Simulation summary

## AlB2N2P [Imm2]
PBEsol results
volume: 13 Å3/atom

## Zr2PtNi [Amm2], (010) surface, 10.1 Å film
PBEsol results
surface energy γ: 2.0 J/m²

## tetragonal hafnium zirconium titanium oxide (Hf₂ZrTiO₈) [P4̄m2], P substitutional on O (next to 2 Hf and 1 Ti), substitution level 1/16
PBE+U results
remark: doubtful: the moment doesn't fit the electron count, so bands are partly filled on this k-mesh
total spin moment ms of the cell: 0.873 μ_B
maximum local spin moment: 0.267 μ_B

## monoclinic AgAlSSe [Cc], (010) face, thickness t = 8.3 Å
PET-OMAD-S+D3(BJ) (machine-learned potential) results
surface energy γ: 0.7 J/m²

## willemite-II trisilicon tetranitride, O substitutional on N, substitution level 1/16
PBE results
remark: doubtful
total spin moment ms of the cell: 0.191 μ_B
maximum local spin moment: 0.012 μ_B

## orthorhombic IrPtGeSi [Pmc2₁], (010) face, thickness t = 18.2 Å
PBE results
computed band gap Eg: 0.0 eV

## Sb4AsTe4Br, sheet
PBE+D3(BJ) results
remark: doubtful
IP: 5.2 eV

## monoclinic gallium aluminum nitride (GaAl₃N₄) [Cm], Ge substitutional on Ga (site 1 of 2), substitution level 1/4
PBEsol results
computed width of the largest electronic gap close to EF: 3.075 eV
computed HOMO-LUMO gap: 0.000 eV
experiment: Al0.75Ga0.25N (alloy, wurtzite, P63mc): band gap 5.25 eV (film, 300 K, deep-UV photoluminescence)

## rhombohedral Sb₂Se₂Te [R3̄m], atomically thin sheet, 2 ML
PBE+D3(BJ) results
IP: 5.1 eV

## rhombohedral molybdic anhydride [R3̄m]
PET-OMAD-S (machine-learned potential) results
volume: 14 Å3/atom
experiment: MoO3 (Pnma): volume 12.69 Å³/atom (diffraction)

## cubic Rb₈SnGeS₈ [F4̄3m]
PBEsol results
volume: 32 Å3/atom

## trigonal Ge₅Si₂C [P3m1]
PBE results
remark: doubtful
average DOS within approximately ±0.2 eV of the Fermi level: 0.082 states/eV per atom

## cubic AuMn intermetallic [Pm3̄m], neutral antisite Mn on the Au sublattice, supercell size: 32 atoms
PBE+rVV10L results
average DOS within approximately ±0.4 eV of the Fermi level: 0.684 states/eV per atom
spin polarisation near the Fermi level: -10.79 %
total spin moment ms of the cell: 3.886 μ_B
maximum local spin moment: 3.767 μ_B

## orthorhombic indium gallium nitride (In₅GaN₆) [Pmm2], O substitutional on N (site 2 of 4), substitution level 1/12
PBE+D3(BJ) results
remark: doubtful: it includes the strain energy of another functional's geometry
substitution energy: -2.1 eV

## MoRuN2 [P63/mmc], (11-20) surface, 4.3 Å film
PBEsol results
surface energy γ: 2.2 J/m²

## C49 HfSi2 [Cmcm]
optB86b-vdW results
average DOS within approximately ±0.4 eV of the Fermi level: 0.276 states/eV per atom

## tetragonal La₂Sb₂TeS [P4/nmm], Br substitutional on S, substitution level 1/4
PBE+D3 results
remark: doubtful: it includes the strain energy of another functional's geometry
substitution energy: 0.3 eV

## monoclinic yttrium orthoniobate [P2₁], (100) face, thickness t = 15.3 Å
PBE results
IP: 6.9 eV

## K2MoCl6 [Fm-3m], (111) surface, 16.8 Å film
PBEsol results
mean nearest-neighbour distance: 2.585 Å
z_max − z_min of the slab's atomic positions: 13.99 Å
minimum atomic pair distance r_min: 2.357 Å

## Fe3NiB2 [Fmm2]
PET-OMat-S (machine-learned potential) results
lowest Γ-point phonon frequency excluding acoustic modes (imaginary reported as negative): 91.65 cm⁻¹

## CaF2-type nickel disilicide, Fe substitutional on Ni, substitution level 1/8
PBEsol results
average DOS within approximately ±0.4 eV of the Fermi level: 0.223 states/eV per atom

## hexagonal tin rhenium sulfide (SnReS₄) [P6̄m2]
PBE results
average DOS within approximately ±0.4 eV of the Fermi level: 0.344 states/eV per atom

## Bi2Te3 [R-3m], sheet, 2 layers
PBE+D3(BJ) results
cleavage energy: 0.5 J/m²

## tetragonal potassium lanthanum titanium oxide (KLaTi₂O₆) [I4̄2m], (100) face, thickness t = 5.5 Å
PBEsol results
mean nearest-neighbour distance: 1.967 Å
z_max − z_min of the slab's atomic positions: 4.582 Å
minimum atomic pair distance r_min: 1.767 Å